Calculated properties

CoNiPtRu [No. 47] was studied in LAK (remark: not the ground state), where its theoretical band gap equals 0.00 eV.

Within rev-vdW-DF2, boron thiophosphate [No. 23] ((001) biaxial strain, ε = +2.4%) is found to have a V/N of 21.8 Å³/atom. In the lab, unstrained BPS4 (I222) shows a volume of 22.15 Å³/atom (diffraction).

Within MACE-MPA-0 (machine-learned potential), GeO6Si2 [No. 5] ((010) biaxial strain, ε = +0.8%) is found to have a V/N of 13.8 Å³/atom.

Cd2HgZnS4 [P3m1] (-0.8% biaxial strain in the (0001) plane) was studied in DFT-PBE, where its conduction-band effective mass equals 0.10 m_0.

Within DFT-r2SCAN, AlInS3 [No. 194] is found to have a hole effective mass mh* harmonically averaged over directions of 0.901 m_0.

Within rev-vdW-DF2, Co3Al [P-3m1] (-3% uniaxial strain along [11-20]) is found to have a total magnetic moment per atom of 0.00 μ_B/atom.

CaCN2 [R-3m] (+1% biaxial strain in the (0001) plane, other dimensions held) was studied in SevenNet-0 (machine-learned potential), where its strain energy Es equals 1.254 meV per atom and its average of the two in-plane principal stresses (tension taken as positive) equals 1.306 GPa.

Within MACE-MPA-0 (machine-learned potential), CoTe2Zn [No. 115] is found to have a θD^el of 206.3 K.